When Mo1 Ru3 Si2 (space group P4/mmm) is calculated with r²SCAN+rVV10, the density of electronic states g(E) within roughly 0.2 eV on either side of the Fermi level is 0.367 states/eV per atom.
We ran PET-MAD-S 1.6 (machine-learned potential) on As2 Pt1 Sr1 Zn1 (space group I4̄m2) and found that its lowest Γ-point phonon frequency excluding acoustic modes (imaginary reported as negative) is 31.50 1/cm.
We ran MACE-MPA-0 (machine-learned potential) on Zr2FeSi3 (space group P63/mmc) (remark: without LO-TO splitting) and found that its highest-frequency Γ mode without LO–TO splitting is 337 1/cm.
We ran MACE-MPA-0 (machine-learned potential) on Cd7S5SeTe (space group R3m) (at 3 GPa) and found that its mean atomic volume is 21.4 Å3/atom.
We ran mTASK on C₅H₄N₂O₃Te₂ (space group P1̄) and found that its electron band mass is 3.15 m_0.
When Ag3 Np1 O4 (space group Fmmm) is calculated with SevenNet-l3i5 (machine-learned potential) (remark: without LO-TO splitting), the highest-frequency Γ mode without LO–TO splitting is 522 1/cm.
We ran HSE12s on 1T-PdSe₂ (space group P3̄m1) (+1.2% uniaxial strain along [0001]) and found that its mean atomic volume is 20.3 Å3/atom. When unstrained PdSe2 (Pbca) is measured, the volume is 21.20 Å³/atom (diffraction).
When Ge3 Hf1 Nb2 Si3 (space group C2) is calculated with SOGGA11, the formation energy from the elements is -0.45 eV/atom.
When Se2 Te2 V1 W1 (space group P6̄m2) is calculated with rev-vdW-DF2, the crystallographic density Dx is 7.892 g/cm3, the mean NN distance is 2.621 Å, the cell length a is 3.410 Å, the c lattice constant is 13.54 Å and the mean W-site bond distance (CN = 6) is 2.568 Å.
When Ag4SiGeS6 (space group Cm) (at 6 GPa) is calculated with PBEsol, the mean atomic volume is 19.1 Å3/atom.
We ran PET-MAD-S 1.6 (machine-learned potential) on Fe1 V15 (space group Cmmm) and found that its mean atomic volume is 13.2 Å3/atom.
When Cu1 Ir7 (space group Fm3̄m) (-3% biaxial strain in the (001) plane) is calculated with PBEsol, the strain energy is 43.85 meV/atom and the mean in-plane stress (negative in compression) is -17.93 GPa.